Computed values

## monoclinic Rb2InSbTe4 [P2/m]
DFT (PBEsol) results
remark: doubtful
ε_∞ (isotropic average): 11.30
polarization-averaged long-wavelength refractive index: 3.361

## Ag4CaBi2 [R-3m]
PET-OMat-S (machine-learned potential) results
enthalpy of formation: -0.18 eV per atom

## monoclinic Ba2Cu2STeSe [Cm]
DFT (PBEsol) results
remark: doubtful
hole conductivity effective mass (directional harmonic mean): 0.515 m₀

## isokite (CaMgPO4F)
r2SCAN+D4 results
ε_∞ (isotropic average): 2.623
polarization-averaged long-wavelength refractive index: 1.619
expt.: refractive index 1.594 (isokite, at 589 nm, monoclinic)

## wurtzite ZnSe, at 2 GPa
DFT (PBEsol) results
atomic volume: 21.8 A^3/atom
expt.: ZnSe (P63mc) at ambient pressure: volume 22.39 Å³/atom (diffraction)

## rhombohedral Y2Pt3Cu [R-3m]
MACE-MPA-0 (machine-learned potential) results
G_VRH: 52.75 GPa
Young's modulus (Voigt–Reuss–Hill average): 140.4 GPa
elastic stiffness constant C11: 230.6 GPa
elastic stiffness constant C12: 95.87 GPa
elastic stiffness constant C13: 92.50 GPa
elastic stiffness constant C33: 223.5 GPa

## monoclinic NiPtTe10 [C2/m]
DFT (r2SCAN) results
density ρ: 7.172 g/cm³
mean NN distance: 2.714 Å
a-axis length: 10.39 Å
b: 8.149 Å
c: 9.834 Å
lattice angle β of the conventional cell: 121.8 deg

## orthorhombic ordered Hg0.25Zn0.75Se0.25Te0.75 [Pmm2]
DFT (LDA) results
G_VRH: 23.33 GPa
Young's modulus (Voigt–Reuss–Hill average): 61.38 GPa
Poisson's ratio ν_H in the Hill approximation: 0.315
v_L (polycrystal): 3.640 km s⁻¹
polycrystalline transverse sound velocity: 1.891 km s⁻¹

## cubic InZnF3 [Pm-3m]
mBJ results
CBM effective mass: 0.50 m₀

## trigonal Ta2Ti2CN [P-3m1]
vdW-DF3-opt1 results
enthalpy of formation: -1.04 eV per atom

## tetragonal Al4ZnGa [P4/mmm], on the lattice of Mg4ZnGa
hybrid DFT (HSE06) results
calculated bandgap energy: 0.00 eV

## rhombohedral ZrTi2Se6 [R-3], +4.5% biaxial strain in the (0001) plane
rVV10 results
frequency of the lowest Γ-point optical mode (negative values denote imaginary frequencies): 15.01 cm^-1